First-principles data

ordered InP0.4As0.6 (space group #5) by r²SCAN => length of lattice vector a 13.47 Å, cell length b 6.025 Å, unit cell dimension c 9.523 Å, density ρ 5.230 g cm⁻³, nearest-neighbor distance averaged over all atoms 2.585 Å, cell angle beta (conventional cell) 135.0 deg
BeMg3Hg3S7 (space group R3m), +0.5% biaxial strain in the (0001) plane by DFT-LDA => length of lattice vector a 3.965 Å, unit cell dimension c 68.22 Å, density ρ 4.870 g cm⁻³, nearest-neighbor distance averaged over all atoms 2.377 Å, smallest first-neighbour distance of sulfur 2.055 Å, maximum first-shell bond length around sulfur 2.508 Å
CdSnTe3 (space group R3m), +3% uniaxial strain along [1-100] by GGA-PBE => length of lattice vector a 4.481 Å, unit cell dimension c 27.45 Å, density ρ 6.543 g cm⁻³, nearest-neighbor distance averaged over all atoms 3.004 Å, smallest first-neighbour distance of cadmium 2.924 Å, maximum first-shell bond length around cadmium 3.230 Å
Sc2Te3 (space group #15), +3% biaxial strain parallel to (001) by GGA-PBEsol (remark: doubtful) => length of lattice vector a 10.02 Å
Ti3VSi2Ge2 (space group Pmmm) by GGA-PBE => length of lattice vector a 3.589 Å, cell length b 4.471 Å, unit cell dimension c 7.507 Å, density ρ 5.458 g cm⁻³, nearest-neighbor distance averaged over all atoms 2.585 Å, smallest first-neighbour distance of titanium 2.583 Å
ordered Si0.0625Ge0.9375 (space group #156) by GGA-PBEsol => length of lattice vector a 4.003 Å, unit cell dimension c 26.23 Å, density ρ 5.098 g cm⁻³, nearest-neighbor distance averaged over all atoms 2.449 Å, smallest first-neighbour distance of silicon 2.425 Å, maximum first-shell bond length around silicon 2.436 Å
moissanite-6H (SiC), initialized in the P63mc phase by GGA-PBE => length of lattice vector a 3.095 Å, unit cell dimension c 15.19 Å, density ρ 3.172 g cm⁻³, nearest-neighbor distance averaged over all atoms 1.895 Å, minimum Si–neighbor distance d_min 1.894 Å; vs observed: a = 3.07 Å (6H, 300 K), density = 3.2 g/cm³ (α (6H))
FePtNi2 (space group #25) by GGA-PBEsol => length of lattice vector a 3.682 Å, cell length b 3.687 Å, unit cell dimension c 10.59 Å, density ρ 12.76 g cm⁻³, nearest-neighbor distance averaged over all atoms 2.516 Å, smallest first-neighbour distance of iron 2.450 Å
Ni5Pd3 (space group #139) by GGA-PBE => length of lattice vector a 5.300 Å, unit cell dimension c 7.254 Å, density ρ 9.986 g cm⁻³, nearest-neighbor distance averaged over all atoms 2.608 Å
ordered Sn0.5Ge0.5O (space group #36), at p = 1 GPa by rev-vdW-DF2 => length of lattice vector a 4.663 Å, cell length b 4.873 Å, unit cell dimension c 11.23 Å, density ρ 5.814 g cm⁻³, nearest-neighbor distance averaged over all atoms 1.986 Å
TaWMo2Se8 (space group #25), +2.4% biaxial strain parallel to (010) by PBE+D3(BJ) => length of lattice vector a 3.397 Å, cell length b 12.52 Å, unit cell dimension c 5.891 Å, density ρ 7.877 g cm⁻³, nearest-neighbor distance averaged over all atoms 2.557 Å, smallest first-neighbour distance of tungsten 2.551 Å
Ta2WC3 (space group C2/m), -1.2% uniaxial strain along [010] by GGA-PBEsol => length of lattice vector a 13.60 Å, cell length b 3.083 Å, unit cell dimension c 6.257 Å, density ρ 15.13 g cm⁻³, nearest-neighbor distance averaged over all atoms 2.190 Å, smallest first-neighbour distance of tantalum 2.196 Å
Ga2O3 (space group #60), -1.2% biaxial strain parallel to (001) by GGA-PBEsol => length of lattice vector a 7.278 Å, cell length b 4.958 Å, unit cell dimension c 5.173 Å, density ρ 6.671 g cm⁻³, nearest-neighbor distance averaged over all atoms 1.936 Å, smallest first-neighbour distance of gallium 1.936 Å; vs observed: unstrained Ga2O3 (α (corundum), R-3c): density = 6.4762 g/cm³ (297 K, X-ray density)
Dy2Mn4NiSi4 (space group #12) by GGA-PBE => length of lattice vector a 10.82 Å, cell length b 5.330 Å, unit cell dimension c 7.872 Å, cell angle beta (conventional cell) 131.8 deg
Mg2CrGaO5 (space group #194) by PBE+U => length of lattice vector a 3.263 Å, unit cell dimension c 22.05 Å
YCl3 (space group C2/m) by PBE+D3(BJ) => length of lattice vector a 6.841 Å, cell length b 11.80 Å, unit cell dimension c 6.347 Å, density ρ 2.712 g cm⁻³, nearest-neighbor distance averaged over all atoms 2.638 Å, cell angle beta (conventional cell) 111.0 deg; vs observed: a = 6.92, b = 11.94, c = 6.44 Å (diffraction, on the paper's own axes), density = 2.61 g/cm³ (monoclinic, 298 K, X-ray density)
H2SnMoO6 (space group #148) by GGA-PBE => length of lattice vector a 4.686 Å, unit cell dimension c 14.30 Å, density ρ 5.729 g cm⁻³, nearest-neighbor distance averaged over all atoms 1.563 Å
MnPd2 (space group Pnma) by GGA-PBEsol => length of lattice vector a 5.401 Å, cell length b 3.927 Å, unit cell dimension c 8.040 Å, density ρ 10.43 g cm⁻³, nearest-neighbor distance averaged over all atoms 2.654 Å, smallest first-neighbour distance of palladium 2.646 Å
CuS (space group #131), +2% biaxial strain parallel to (001) by GGA-PBEsol => length of lattice vector a 3.494 Å, unit cell dimension c 5.843 Å, density ρ 4.452 g cm⁻³, nearest-neighbor distance averaged over all atoms 2.277 Å, smallest first-neighbour distance of sulfur 2.277 Å, maximum first-shell bond length around sulfur 2.277 Å; vs observed: unstrained CuS (covellite, P63/mmc): density = 4.68 g/cm³ (specific gravity)
MnTiO2Br2 (space group Pmm2), +2% biaxial strain in the (001) plane by rev-vdW-DF2 => length of lattice vector a 3.512 Å, cell length b 3.862 Å, unit cell dimension c 8.437 Å, density ρ 4.276 g cm⁻³, nearest-neighbor distance averaged over all atoms 2.196 Å, smallest first-neighbour distance of oxygen 1.953 Å
NbC (space group #216), uniaxial strain ∥ [111]: +1.5% by GGA-PBE => length of lattice vector a 4.838 Å, density ρ 6.157 g cm⁻³, nearest-neighbor distance averaged over all atoms 2.092 Å, smallest first-neighbour distance of carbon 2.092 Å, maximum first-shell bond length around carbon 2.104 Å, ⟨ε⊥⟩ -0.500 %; vs observed: unstrained NbC (Fm-3m): density = 7.78 g/cm³ (theoretical density)
WTaCN (space group Pm) by r²SCAN => length of lattice vector a 5.063 Å, cell length b 2.925 Å, unit cell dimension c 11.54 Å, density ρ 15.18 g cm⁻³, nearest-neighbor distance averaged over all atoms 2.182 Å, cell angle beta (conventional cell) 90.10 deg
SrTi2HfO6 (space group #155), at p = 6 GPa by GGA-PBE => length of lattice vector a 5.552 Å, unit cell dimension c 12.89 Å, density ρ 6.628 g cm⁻³, nearest-neighbor distance averaged over all atoms 2.017 Å, smallest first-neighbour distance of hafnium 2.043 Å, maximum first-shell bond length around hafnium 2.043 Å
Cu by GGA-PBE => length of lattice vector a 3.632 Å, density ρ 8.810 g cm⁻³, nearest-neighbor distance averaged over all atoms 2.568 Å, smallest first-neighbour distance of copper 2.568 Å, maximum first-shell bond length around copper 2.568 Å; vs observed: a = 3.615 Å (291 K, X-ray diffraction), density = 8.95 g/cm³ (300 K)